DFT results

compound; symmetry; system; expt.; theory; remark; result
MgZrPt4Ga2; Amm2; +3% biaxial strain in the (001) plane, other dimensions held; -; SCAN+rVV10; -; DOS near E_F (about ±0.2 eV) 0.343 states/eV per atom
Fe2MoB4; Immm; (001) plane strained biaxially by -2%; Fe2MoB4 (Immm): a = 2.987, b = 3.097, c = 12.75 Å (single crystal, 293 K, single-crystal X-ray diffraction, on the paper's own axes); r²SCAN; -; "cell parameter a 2.943 angstrom; lattice parameter b 2.983 angstrom; lattice constant c 12.82 angstrom; calculated density 7.403 g cm⁻³; average nearest-neighbor distance 1.943 angstrom; minimum first-shell coordination distance d_min of Mo 2.292 angstrom"
In3Pt2Co; P-3m1; -; -; GGA-PBEsol; doubtful: the cell is unstable against strain in DFT; "C11 197.7 GPa; C12 130.8 GPa; C13 99.90 GPa; C33 190.6 GPa; C44 3.79 GPa"
Ga3Zn3Cd2; R32; -; -; r2SCAN+D3(BJ); -; calculated band gap 0.0 eV